First-principles data

crystal & space group & system & functional & remark & calculated band gap [eV] & measured \\
\hline
Mg3BN3 & P4/mmm & - & M11 & - & 6.22 & - \\
diniobium pentoxide & #12 & strained +2.25% in shear between [100] and [010] & rSCAN & - & 3.11 & unstrained Nb2O5 (phase not stated): band gap = 3.4 eV (approximate) \\
Ru2Co2Al7 & #12 & - & DFT (PBEsol) & - & 0.00 & - \\
C8H6Cl2N2 & #29 & - & rev-vdW-DF2 & - & 3.07 & optical gap = 3.8 eV (single crystal, along b, 294 K, polarized transmittance) \\
TiCo4Al3 & I4/mmm & - & MGGAC & - & 0.00 & - \\
Si2H2Cl4 & #14 & - & TASK & - & 6.02 & - \\
Mg2NbSb3 & Cmcm & - & HSE06 hybrid DFT & - & 0.00 & - \\
nickel(III) fluoride & #148 & - & HSE12 & - & 1.11 & - \\
ZnSb2 & #164 & - & DFT (PBEsol) & - & 0.00 & - \\
Sc4PAsBi2 & P2/m & - & HSE06 hybrid DFT & - & 0.00 & - \\
Ag4NiIn3 & P2/m & +2% biaxial strain in the (100) plane & DFT (PBEsol) & - & 0.00 & - \\
Pt5Cu & P-62m & - & HSEsol & - & 0.00 & - \\
Sc2GeSe4 & #12 & - & DFT-LDA & - & 0.41 & - \\
Ag2TeCl6 & #148 & - & HSE06+D3(BJ) & - & 3.47 & - \\
Rb2InGaAs2O & #8 & pressure: 1 GPa & DD-RSH-CAM & - & 1.94 & - \\
Sr4In4AsP3 & #6 & with the lattice vectors of Ba4In4AsP3 & HSE06 hybrid DFT & - & 0.00 & - \\
β-platinic oxide & - & - & HSE06 hybrid DFT & - & 2.10 & PtO2 (P-3m1): band gap = 1.3 eV (film, optical) \\
Hf5Mo4 & #164 & - & HSE06 hybrid DFT & - & 0.00 & - \\
CoAu3 & I4/mmm & - & PBEsol+DMFT & not the ground state & 0.00 & - \\
SmMn2Sn2 & #139 & - & HISS & not the ground state & 0.00 & - \\
TcF6 & R-3 & at 4 GPa & r2SCAN+D3(BJ) & - & 0.00 & - \\
LiScHfCoCu2Al3 & Pm & - & HSE06 hybrid DFT & - & 0.00 & - \\
benitoite-type BaSi4O9 & - & - & GW (G0W0 from PBEsol) & - & 6.82 & - \\
Sr2Ga2Bi & #65 & +3% (001) biaxial strain & HSEsol+SOC & - & 0.00 & - \\